Simulation summary

Experiment gives KMnF3 (Pm-3m) a volume of 14.68 Å³/atom (240 K, diffraction). When cubic perovskite potassium trifluoromanganate (space group Pm-3m, no. 221) is calculated with DFT (PBEsol), the mean atomic volume is 14 Å³/atom.
We ran PET-OMat-S (machine-learned potential) on ZrTaNb2N4 (space group R-3m, no. 166) (under 12 GPa pressure) and found that its mean atomic volume is 11 Å³/atom.
When Nb2CN (space group P4/nmm, no. 129) is calculated with r2SCAN meta-GGA, the mean atomic volume is 11 Å³/atom.
We ran DFT (PBEsol) on InNaO (space group P4/mmm, no. 123) (+1.5% biaxial strain parallel to (001)) and found that its mean atomic volume is 17 Å³/atom.
When MnNiP (space group P-62m, no. 189) (+0.8% biaxial strain parallel to (10-10)) is calculated with DFT (PBEsol), the mean atomic volume is 11 Å³/atom.
When K2CuV2O7 (space group P-421m) is calculated with PBE+U, the mean atomic volume is 18 Å³/atom.
We ran MACE-MPA-0 (machine-learned potential) on Sc3In2N5 (space group C2/m) and found that its mean atomic volume is 12 Å³/atom.
We ran DFT (PBE) on Pb3HfTi2O9 (space group Pmm2, no. 25) and found that its mean atomic volume is 14 Å³/atom.
We ran SevenNet-0 (machine-learned potential) on ScYAlN3 (space group I4mm) and found that its mean atomic volume is 12 Å³/atom.
We ran PET-OMAD-S (machine-learned potential) on Ti3Pt3Ge2Si (space group I-4m2, no. 119) (+4.5% biaxial strain parallel to (001)) and found that its mean atomic volume is 18 Å³/atom.
When Hf2VS3Te3 (space group Cm) is calculated with vdW-DF (remark: doubtful), the mean atomic volume is 27 Å³/atom.
We ran EAM (force field) on PdPtNi6 (space group Pmm2) and found that its mean atomic volume is 12 Å³/atom.